Computed values

In experiments on C28H26Si2 (P-1), the volume is 11.02 Å³/atom (296 K, diffraction).
Task: estimate the r2SCAN+rVV10 result for C28H26Si2 (space group P-1).
Answer: cell volume per atom 10.3 Å³ per atom

Task: estimate the r2SCAN+U+rVV10 result for Mn(SO4)(OH)·2H2O (space group P21/c).
Answer: cell volume per atom 9.0 Å³ per atom

Experiment gives BiF3 (Fm-3m) a volume of 12.09 Å³/atom (295 K, diffraction).
Task: estimate the DFT (r2SCAN) result for bismuth(III) fluoride (space group Cmcm).
Answer: cell volume per atom 13.6 Å³ per atom

Q: What does DFT (r2SCAN) give for Ti4Ni3Zn (space group R-3m)?
A: The cell volume per atom is 13.9 Å³ per atom.

Q: What does DFT (r2SCAN) give for Nb2Si2O8(SO4) (space group Cc)?
A: The cell volume per atom is 14.8 Å³ per atom.

Q: What does r2SCAN+U give for In2UBr6 (space group P21/c)?
A: The cell volume per atom is 37.3 Å³ per atom.

Task: estimate the DFT (r2SCAN) result for AgPd3Se6 (space group R3).
Answer: cell volume per atom 21.0 Å³ per atom

Task: estimate the DFT (r2SCAN) result for Zr5ZnAl3 (space group P63/mcm).
Answer: cell volume per atom 19.8 Å³ per atom